Task: estimate the r²SCAN result for Cd(SCN)2 (space group P21/c) (remark: without LO-TO splitting).
Answer: top optical phonon 2115 cm⁻¹

Task: estimate the r²SCAN result for rhombohedral YNiAl4Ge2 (space group No. 166).
Answer: energy of formation -0.56 eV per atom

Q: What does r²SCAN give for orthorhombic La2Pt3Ge5 (space group No. 72)?
A: The net moment is 0.00 μB per atom.

Q: What does r²SCAN give for LiIn2 (space group Cmcm)?
A: The energy of formation is -0.21 eV per atom.

Task: estimate the PBEsol result for Zr3OsGa5 (space group P-62m).
Answer: net moment 0.00 μB per atom

Q: What does r²SCAN give for tetragonal NdAlSi (space group No. 109)?
A: The density is 5.09 g/cm³, the energy above competing phases is -69 meV/atom and the states at Fermi level is 0.06 per eV per atom.

Task: estimate the at 0 K, r2SCAN result for orthorhombic Ba2MoO5 (space group No. 33).
Answer: largest clamped Pockels coefficient r 7.80 pm/V, clamped n³r in the best direction 72.6 pm/V and largest clamped n³r over the permittivity along the field 2.44 pm/V

Q: What does r2SCAN, of the electrons alone, at long wavelengths give for layered antiperovskite Na4OI2?
A: The refractive index is 1.792 and the birefringence is 0.001.

Task: estimate the r²SCAN result for hexagonal Pd2InSb (space group No. 187).
Answer: energy of formation -0.48 eV per atom

Task: estimate the PBEsol result for hexagonal LiRhN (space group No. 187).
Answer: energy of formation -0.04 eV per atom

Q: What does r2SCAN+D4 give for ZrCl3 (space group P-62m)?
A: The volume is 27.2 Å³ per atom.
Measurements on ZrCl3 (C2/m) find a volume of 40.84 Å³/atom (diffraction).

Q: What does r²SCAN give for tetragonal SrPo6Te2 (space group No. 129)?
A: The energy of formation is -0.43 eV per atom.